DFT results

According to HSE06 hybrid DFT, Ge<sub>2</sub>Se<sub>3</sub> (R-3m, no. 166) has a calculated band gap E<sub>g</sub> of 0.00 eV. Measurements on Ge2Se3 (amorphous) find an optical gap of 1.8 eV.

According to HSE06 hybrid DFT, CaGa<sub>2</sub>Te<sub>4</sub> (Cccm, no. 66) has a calculated band gap E<sub>g</sub> of 1.01 eV.

According to r2SCAN meta-GGA, Ba<sub>3</sub>F<sub>3</sub>N (P2<sub>1</sub>/m, no. 11) has a calculated band gap E<sub>g</sub> of 1.55 eV.

According to evGW0, strontium indate (Pnma, no. 62) has a calculated band gap E<sub>g</sub> of 4.12 eV. In the lab, SrIn2O4 (Pnma) shows an optical gap of 3.8 eV (from a Tauc plot, at an unstated temperature, by diffuse reflectance, on a powder).

According to r2SCAN+rVV10, AlRb<sub>6</sub>Sb<sub>3</sub> (P2<sub>1</sub>/m, no. 11) has a calculated band gap E<sub>g</sub> of 0.73 eV.

According to HSE06 hybrid DFT, BO<sub>3</sub>SbSr<sub>3</sub> (P6<sub>3</sub>/mmc, no. 194) has a calculated band gap E<sub>g</sub> of 2.95 eV.

At the r2SCAN+rVV10 level, NbO<sub>6</sub>Ti<sub>2</sub> (P-31m, no. 162) shows a calculated band gap E<sub>g</sub> of 0.00 eV.

At the HSE06 hybrid DFT level, Ag2CdSiTe3Se (P1) shows a calculated band gap E<sub>g</sub> of 1.54 eV.